In the lab, unstrained Zn2SiO4 (willemite, R-3) shows a refractive index of 1.691 (at 589 nm). We ran DFT-r2SCAN on Zn2SiO4-III (-1% biaxial strain in the (010) plane) and found that its lowest optical phonon at the zone centre (negative if imaginary) is 67.84 cm⁻¹, its mean electronic relative permittivity is 3.011 and its long-wavelength refractive index (mean over directions) is 1.735.
When KPH2 (Imm2) is calculated with DFT-PBEsol, the hole mass (harmonic mean over directions) is 0.623 m_e.
We ran DFT-PBEsol on monoclinic SrCaMgS3 (C2/c, no. 15) (remark: without LO-TO splitting) and found that its top optical phonon is 292 cm-1.
We ran DFT-r2SCAN on tetragonal Cs2SrCaI2Br4 (I4/mmm, no. 139) and found that its energy of formation is -2.25 eV/atom.
When orthorhombic Ag10SiGe (Imm2, no. 44) is calculated with MS-B86bl, the energy of formation is 0.07 eV/atom.
We ran DFT-PBEsol on tetragonal CuO (P42/mmc, no. 131) and found that its lowest optical phonon at the zone centre (negative if imaginary) is 174.5 cm⁻¹.
We ran MS1 on orthorhombic Y3PS2 (Immm, no. 71) and found that its volume is 21.9 Å³/atom.
Experimentally, NbIr (P4/mmm) has a volume of 15.68 Å³/atom (diffraction). When NbIr (P2/m) is calculated with DFT-PBEsol, the volume is 15.6 Å³/atom.
We ran PET-MAD-S 1.6 (machine-learned potential) on trigonal Cd3ZnS2Te2 (P3m1, no. 156) and found that its volume is 28.4 Å³/atom.
When BaCaAu4Si4 (Cmmm) is calculated with DFT-HSE06, the lowest optical phonon at the zone centre (negative if imaginary) is 23.78 cm⁻¹.
We ran r2SCANh on orthorhombic In4PAsSb2 (Pmm2, no. 25) (at 1.5 GPa) and found that its theoretical band gap is 0.63 eV.
We ran DFT-PBEsol on hexagonal MnNi5 (P-6m2, no. 187) (remark: without LO-TO splitting) and found that its top optical phonon is 318 cm-1.
We ran DFT-PBEsol on trigonal PdCuSb2 (P-3m1, no. 164) and found that its elastic constant C13 is 73.45 GPa, its elastic constant C33 is 176.2 GPa, its elastic constant C44 is 37.20 GPa, its Poisson's ratio (Hill average) is 0.363, its longitudinal speed of sound in a polycrystal is 4.102 km/s and its transverse speed of sound in a polycrystal is 1.904 km/s.
We ran DFT-r2SCAN on rhombohedral Mg4TeO7 (R3, no. 146) and found that its volume is 12.2 Å³/atom.
We ran DFT-r2SCAN on rhombohedral Cd5SSe3Te (R3m, no. 160) (-1.2% uniaxial strain along [11-20]) and found that its lowest optical phonon at the zone centre (negative if imaginary) is 21.41 cm⁻¹.
We ran DFT-r2SCAN on monoclinic Ga3Al2As3P2 (Cm, no. 8) (+2.25% shear strain between [001] and [010]) and found that its lowest optical phonon at the zone centre (negative if imaginary) is 74.56 cm⁻¹.
When InAl3P4 (Pmm2) is calculated with DFT (LDA), the volume is 21.2 Å³/atom.
We ran DFT-HSE06 on rhombohedral Cs3TlF4 (R3m, no. 160) (+1% biaxial strain in the (0001) plane) and found that its volume is 27.7 Å³/atom.
We ran DFT-HSE06 on rhombohedral Ag5Pb (R32, no. 155) (remark: without LO-TO splitting) and found that its top optical phonon is 136 cm-1.
We ran PET-OMAD-S (machine-learned potential) on Cu6InAl (P-6m2) and found that its shear modulus (Hill average) is 46.41 GPa, its Young's modulus (Hill average) is 123.8 GPa, its elastic constant C11 is 178.8 GPa, its elastic constant C12 is 100.0 GPa, its elastic constant C13 is 84.98 GPa and its elastic constant C33 is 219.0 GPa.
We ran DFT-r2SCAN on cubic Fr2AgAsCl6 (Fm-3m, no. 225) (+1.2% biaxial strain in the (001) plane) and found that its density is 4.761 g/cm³, its mean distance to the nearest neighbour is 2.779 Å, its shortest distance from Ag to its first shell of neighbours is 2.671 Å, its longest distance from Ag to its first shell of neighbours is 2.787 Å and its strain normal to the (001) plane is -1.133 %.
We ran DFT-PBEsol on CsAuTe2Se (C2/c) and found that its bulk modulus is 16 GPa.
When SnSiO4 (Pnc2) is calculated with DFT (LDA), the energy of formation is -2.49 eV/atom.
When monoclinic Cd3ZnS3Te (Pm, no. 6) (-0.5% biaxial strain in the (010) plane) is calculated with MACE-MPA-0+D3(BJ) (machine-learned potential), the volume is 25.8 Å³/atom.